compound; symmetry; case; functional; remark; result; experiment
BC8 silicon; -; (001) biaxial strain, ε = +1.5%; EDIP (force field); -; V/N 18.8 Å^3/atom; unstrained Si (Ia-3): volume = 18.26 Å³/atom (diffraction)
ScGaN₂; R3̄m, no. 166; -; PBE; doubtful: it includes the strain energy of another functional's geometry; formation energy per atom -0.89 eV atom⁻¹; -
In₅AlP₆; P4̄m2, no. 115; under an applied pressure of 1.5 GPa; SCAN; -; directional harmonic mean hole mass ⟨1/mh*⟩⁻¹ 0.217 m_e; -
Cd₅S₄Te; R3m, no. 160; +1.5% [0001] uniaxial strain; SevenNet-0 (machine-learned potential); -; "strain energy per atom 1.032 meV per atom; σ_uniaxial (tensile > 0) 0.788 GPa"; -
CdZn₃S₄; P3m1, no. 156; +2.4% [11̄00] uniaxial strain; r²SCAN; -; V/N 21.1 Å^3/atom; -
Au₂N₃I; R3̄m, no. 166; -; PBEsol; -; V/N 16.5 Å^3/atom; -
TiSnS4; Pc; -; SevenNet-l3i5 (machine-learned potential); -; bulk modulus B 54 GPa; -
SnGeO4; Cmmm; +2% biaxial strain in the (001) plane; PBE; -; V/N 11.5 Å^3/atom; -
oldhamite (calcium sulfide); -; (111) biaxial strain, ε = -1.2%; HSE06; -; theoretical bandgap 3.38 eV; unstrained CaS (Fm-3m): band gap = 4.5 eV
Ni3GeSi2; P21/m; +1% biaxial strain in the (001) plane; PBEsol; -; "a 5.762 Å; cell length b 3.179 Å; length of lattice vector c 7.837 Å; volumetric mass density 7.062 g/cm³; mean nearest-neighbour (NN) spacing 2.348 Å; shortest center-to-vertex distance in the Ge coordination polyhedron 2.358 Å"; -
Ti₅Te₄; I4/m, no. 87; -; PBE+SOC; -; theoretical bandgap 0.00 eV; -
TaZrTi2Si4; Pmmm; -; WC; -; DOS within ~0.2 eV of EF 0.571 states/eV per atom; -
Zr4Ti2NbN7; R-3m; -0.5% biaxial strain in the (0001) plane; MACE-MPA-0 (machine-learned potential); -; "strain energy per atom 0.675 meV per atom; average in-plane stress (tensile positive) -1.928 GPa"; -
ReTcB4; C2/m; +1.5% biaxial strain in the (001) plane; PBEsol; -; "a 15.93 Å; cell length b 2.928 Å; length of lattice vector c 4.980 Å; volumetric mass density 9.909 g/cm³; mean nearest-neighbour (NN) spacing 1.957 Å; shortest center-to-vertex distance in the Re coordination polyhedron 2.237 Å"; -
RbNaO₈I₂; R3̄m, no. 166; -; revPBE+D3(BJ); -; formation energy per atom -0.36 eV atom⁻¹; -
HfWTi₂O₈; Pm, no. 6; -4.5% [100] uniaxial strain; r2SCAN+rVV10; -; DOS within ~0.4 eV of EF 0.481 states/eV per atom; -
quartz (silica); P3₂21, no. 154; biaxially strained by +3% in the (0001) plane, cell otherwise fixed; PET-OMat-S+D3(BJ) (machine-learned potential); -; "strain energy per atom 6.951 meV per atom; average in-plane stress (tensile positive) 2.792 GPa"; -
MgSnS2; -; sheet, +2% uniaxial strain along a shortest lattice vector; LDA; -; theoretical bandgap 1.41 eV; -
Rb₄RuS₄; P4̄3m, no. 215; -; LDA; doubtful: the gap is so narrow that the bands may be crossed or inverted; theoretical Eg^dir 0.226 eV; -
AlGa₂As₃; P3m1, no. 156; -; r²SCAN; -; V/N 22.8 Å^3/atom; -
Sn₄S₅Se₃; Cm, no. 8; -; PBE+D3(BJ); -; mean distance between the tin site and the 6 closest atoms 2.639 Å; -
InGaPAs; P3m1, no. 156; (0001) biaxial strain, ε = -1.6%; GFN1-xTB (tight binding); -; lowest optical-branch frequency at the BZ center (negative for an imaginary mode) 35.88 cm⁻¹; -
SmAuSi; P4/nmm; -; MACE-MPA-0 (machine-learned potential); -; formation energy per atom -0.66 eV atom⁻¹; -
In₂AlGaO₆; R3, no. 146; (0001) biaxial strain, ε = -3%; PBEsol; -; theoretical Eg^dir 2.131 eV; -